Computed values

tetragonal CsCaP (space group #129), +0.5% isotropic strain within the (001) plane; r²SCAN (remark: without LO-TO splitting); ω_max(Γ) 241 cm^-1
rhombohedral ordered Mg₀.₄Cd₀.₄Hg₀.₂Te (space group #160), -3.6% isotropic strain within the (0001) plane; PET-OMat-S (machine-learned potential) (remark: without LO-TO splitting); ω_max(Γ) 275 cm^-1
Ag2ScF5 (space group Immm), at 6 GPa; r2SCAN+D3(BJ)-ATM (remark: without LO-TO splitting); ω_max(Γ) 563 cm^-1
RhPdZnAl (space group P4mm), at 3 GPa; HISS (remark: without LO-TO splitting); ω_max(Γ) 351 cm^-1
tetragonal Cs₂ZnSiTe₄ (space group #121); GGA-PBEsol (remark: without LO-TO splitting); ω_max(Γ) 349 cm^-1
Cd4Bi6O13 (space group Amm2); MACE-MPA-0 (machine-learned potential) (remark: without LO-TO splitting); ω_max(Γ) 666 cm^-1
9R-BaRuO3 (space group R-3m), +1.6% uniaxial strain along [0001], other dimensions held; GGA-PBEsol (remark: without LO-TO splitting); ω_max(Γ) 641 cm^-1; vs experiment: unstrained BaRuO3 (9-layer polytype, R-3m): highest zone-centre phonon = 625 cm⁻¹ (single crystal, 300 K, Raman scattering)
In5GaAs2Sb4 (space group C2), +4.5% biaxial strain in the (001) plane, other dimensions held; GGA-PBEsol (remark: without LO-TO splitting); ω_max(Γ) 187 cm^-1